Simulation summary

[PET-OMat-S (machine-learned potential)] CeCu2SiGe in I4mm, no. 107, +1.6% biaxial strain in the (100) plane: atomic volume = 17.3 Å^3/atom
[PET-MAD-S 1.6 (machine-learned potential)] Zr3Si3N8 in R3, no. 146: atomic volume = 11.7 Å^3/atom
[PET-OMat-S (machine-learned potential)] Co2HfSi2 in I4/mmm, no. 139, -2.4% biaxial strain in the (001) plane: atomic volume = 13.0 Å^3/atom
[LDA] NaLiCl2 in P4/mmm: atomic volume = 18.4 Å^3/atom
[PET-OMat-S (machine-learned potential)] MnFePdNi5 in Pmm2, no. 25: atomic volume = 11.8 Å^3/atom
[r²SCAN] Pt: atomic volume = 15.3 Å^3/atom [lab value: volume 15.08 Å³/atom (diffraction)]
[GGA-PBE] cubic VN: atomic volume = 8.8 Å^3/atom [lab value: volume 8.77 Å³/atom (diffraction)]
[GGA-PBEsol] Pt3IrAl4 in R3, no. 146: atomic volume = 14.3 Å^3/atom
[MACE-MPA-0 (machine-learned potential)] Hf2Si6C7Ge in P3m1, no. 156: atomic volume = 12.9 Å^3/atom
[GGA-PBE] ZnSiSb2 in I-42d: atomic volume = 28.4 Å^3/atom
[GGA-PBEsol] PtCo3SnS2 in R-3m, no. 166: atomic volume = 14.5 Å^3/atom
[GGA-PBEsol] NbW2Ge3Si3 in I4mm, -1% biaxial strain in the (100) plane: atomic volume = 14.3 Å^3/atom